Q: What does r2SCAN+SOC give for Se4Sn3Zn (Amm2, No. 38) (remark: doubtful: it includes the strain energy of another functional's geometry)?
A: The formation energy is -0.4 eV per atom.

Task: estimate the GGA-PBEsol result for AgInSb (Ima2, No. 46) (remark: doubtful: the k-mesh, or the interpolation on it, may be too coarse).
Answer: electronic density of states near the Fermi level (within about 0.4 eV) 0.401 states/eV per atom

Task: estimate the r²SCAN result for Au3Cu2 (Immm, No. 71).
Answer: lowest zone-center optical phonon frequency (negative if imaginary) 62.92 cm^-1

Task: estimate the r2SCAN+rVV10 result for 1T-silicon ditelluride.
Answer: volume per atom 28 Å^3/atom

Q: What does evGW0@r2SCAN give for O11Sc2Si4 (P-1, No. 2)?
A: The calculated smallest direct gap is 7.759 eV.

Task: estimate the GGA-PBEsol result for Ba2LaNbO6 (I4/m, No. 87) (remark: without LO-TO splitting).
Answer: top zone-centre optical mode 760 cm^-1

Task: estimate the rVV10 result for Cu3V (Pm-3m, No. 221).
Answer: electronic density of states near the Fermi level (within about 0.2 eV) 0.704 states/eV per atom, average electron speed at the Fermi level 3.473 10⁵ m/s, spin polarization P close to the Fermi level -7.36 % and largest atomic spin magnetic moment 2.148 μ_B

Task: estimate the PET-MAD-S 1.6 (machine-learned potential) result for L12 Rh3Zr ((111) plane strained biaxially by +2.4%).
Answer: volume per atom 16 Å^3/atom
Experiment gives unstrained Rh3Zr (Pm-3m) a volume of 15.14 Å³/atom (diffraction).

Task: estimate the HSE result for BeHgS2Se2Zn2 (P2, No. 3).
Answer: average distance d_avg from Zn to the 4 nearest atoms 2.422 Å and average distance d_avg from Be to the 4 nearest atoms 2.212 Å

Q: What does MS-PBEl give for NiPdSn2 (P4/mmm, No. 123)?
A: The electronic density of states near the Fermi level (within about 0.2 eV) is 0.511 states/eV per atom and the average electron speed at the Fermi level is 6.184 10⁵ m/s.

Q: What does GFN1-xTB (tight binding) give for ordered Ga0.5Al0.5P (P-4m2, No. 115) ((110) plane strained biaxially by -2.4%)?
A: The volume per atom is 21 Å^3/atom.

Task: estimate the rVV10 result for O3PdTe (P2_1/m, No. 11) ((001) plane strained biaxially by -1%).
Answer: lowest zone-center optical phonon frequency (negative if imaginary) 84.41 cm^-1

Q: What does GGA-PBEsol give for KPd2P2 (I4/mmm) (remark: without LO-TO splitting)?
A: The top zone-centre optical mode is 295 cm^-1.

Task: estimate the r2SCAN+D4 result for cadmium sulfate (Cmcm, No. 63).
Answer: calculated smallest direct gap 4.404 eV

Task: estimate the HSE result for C2WZr2 (R3m, No. 160).
Answer: electronic density of states near the Fermi level (within about 0.2 eV) 0.240 states/eV per atom

Task: estimate the HSE result for CaCl8SrZn2 (I-4, No. 82) (+5.4% [001]/[110] shear strain).
Answer: calculated E_gap 5.9 eV

Task: estimate the r2SCAN+D3(BJ) result for Fr4Na4SeTe3 (I4mm, No. 107) (uniaxial [110] strain of +2%).
Answer: energy relative to the unstrained structure 1.243 meV per atom and uniaxial stress (+ tensile, − compressive) 0.488 GPa

Q: What does HSE give for alpha-boron?
A: The calculated smallest direct gap is 2.540 eV.
In experiments on B (amorphous), the smallest direct gap is 1.38 eV (film, from spectral dependence of imaginary permittivity, optical constants).

Q: What does r²SCAN give for Cd4Pt2InAl (P-6m2)?
A: The volume per atom is 19 Å^3/atom.

Task: estimate the HSE result for AgAlC4N4 (P-43m).
Answer: calculated E_gap 5.5 eV

Q: What does GGA-PBEsol give for Mo3NbZr2 (R-3m, No. 166)?
A: The (ρλ)_ab is 11.18 10⁻¹⁶ Ω m², the ρλ figure of merit for c-axis transport is 13.34 10⁻¹⁶ Ω m², the Poisson's ratio (Voigt–Reuss–Hill average) is 0.354, the longitudinal sound velocity v_l (polycrystalline) is 5.604 km s⁻¹, the polycrystalline transverse sound velocity is 2.665 km s⁻¹ and the Debye temperature derived from elastic moduli is 339.2 K.

Task: estimate the HISS result for F6FrRu (R-3, No. 148) (remark: without LO-TO splitting).
Answer: top zone-centre optical mode 695 cm^-1

Q: What does DFT-LDA give for HgMg2N2 (C2/m, No. 12) (remark: doubtful: it includes the strain energy of another functional's geometry)?
A: The formation energy is -0.4 eV per atom.

Q: What does r²SCAN give for MnS4SnTl2 (I-42m, No. 121) (remark: doubtful)?
A: The reciprocal of the direction-averaged inverse hole effective mass is 0.960 m_0.

Q: What does r²SCAN give for Ag3Mn3O4 (R-3m, No. 166) (remark: not the ground state)?
A: The electronic density of states near the Fermi level (within about 0.2 eV) is 0.248 states/eV per atom, the spin polarization P close to the Fermi level is -99.98 % and the largest atomic spin magnetic moment is 3.830 μ_B.

Task: estimate the r2SCAN+SOC result for Ag8ScZr (P4/m, No. 83).
Answer: volume per atom 18 Å^3/atom

Q: What does r2SCAN+D3(BJ)-ATM give for Cl6Na3Sc (R-3, No. 148)?
A: The volume per atom is 24 Å^3/atom.

Q: What does HSE give for AuNbTa2 (P4/mmm, No. 123)?
A: The electronic density of states near the Fermi level (within about 0.4 eV) is 0.696 states/eV per atom.

Task: estimate the GFN1-xTB (tight binding) result for Be3ZnSe4 (P-43m) (at 7.5 GPa).
Answer: volume per atom 17 Å^3/atom

Task: estimate the HSE result for SrYGa2 (Amm2) (remark: doubtful: the average over energy may be far from the value at the Fermi level itself, and can even change the other way).
Answer: electronic density of states near the Fermi level (within about 0.2 eV) 0.388 states/eV per atom

Task: estimate the PBEsol+SOC result for BaIr3B2 (P6/mmm).
Answer: calculated E_gap 0.0 eV

Task: estimate the HSE06+D3(BJ) result for IrNiSr2 (R3m, No. 160).
Answer: calculated E_gap 0.0 eV